Calculated properties

With r²SCAN, we obtain for In₃Sb₂As (space group I4/mmm, #139) a volume of 26.6 Å3/atom.
With r²SCAN, we obtain for Mn₃Fe₂Pd (space group P3m1, #156) (remark: not the ground state) a density ρ of 7.458 g cm⁻³, a ⟨d_NN⟩ of 2.665 Å, a lattice constant a of 2.738 Å, a c-axis length of 13.13 Å and a Pd-site bond length averaged over the 12 nearest neighbours of 2.709 Å.
Calculations on alpha-Mg₂V₂O₇ (-3% [010] uniaxial strain) with GGA-PBEsol yield a volume of 11.6 Å3/atom. Experiment gives unstrained Mg2V2O7 (P21/c) a volume of 11.74 Å³/atom (diffraction).
With PET-OMat-S (machine-learned potential), we obtain for Fe₂Pt₂CuNi₂ (space group C2/m, #12) a G_Hill of 89.33 GPa, a Young's modulus (Voigt–Reuss–Hill average) of 182.5 GPa, an isotropic Poisson ratio (VRH) of 0.022, an aggregate compressional wave velocity V_P of 3.725 km s⁻¹, a speed of sound (shear waves, polycrystal) of 2.605 km s⁻¹ and a θ_D from elastic constants of 364.9 K.
Calculations on hexagonal ZrO (space group P-62m) (at 10 GPa) with HSE yield a calculated E_gap of 0.00 eV.
With HSE, we obtain for CaLa₂O₄ (space group Fd-3m, #227) (remark: doubtful: it includes the strain energy of another functional's geometry) an enthalpy of formation of -3.30 eV/atom.
Calculations on CdAuF₅ (space group P-1, #2) with GW (G0W0@HSE06) yield a calculated E_g (direct) of 7.107 eV.
With r²SCAN, we obtain for Ba₂Zn₇Sn (space group P-4m2, #115) an enthalpy of formation of -0.26 eV/atom.
With PET-MAD-S 1.6 (machine-learned potential), we obtain for Mo₆SnGa (space group P4/mmm, #123) an enthalpy of formation of 0.17 eV/atom.
With PBEsol+SOC, we obtain for Nb₃Cu (space group P4/nmm, #129) an average DOS within approximately ±0.2 eV of the Fermi level of 0.908 states/eV per atom.
With r²SCAN, we obtain for Pb6CdSTe6 (space group R3m) a lattice constant a of 4.519 Å, a c-axis length of 77.37 Å, a density ρ of 7.840 g cm⁻³ and a ⟨d_NN⟩ of 3.166 Å.
With GGA-PBEsol, we obtain for CaCd₂S₃ (space group C2/m, #12) a harmonic mean of the directional hole effective masses of 0.473 m0, a G_Hill of 34.13 GPa, a Young's modulus (Voigt–Reuss–Hill average) of 88.87 GPa, an isotropic Poisson ratio (VRH) of 0.302 and an aggregate compressional wave velocity V_P of 4.974 km s⁻¹.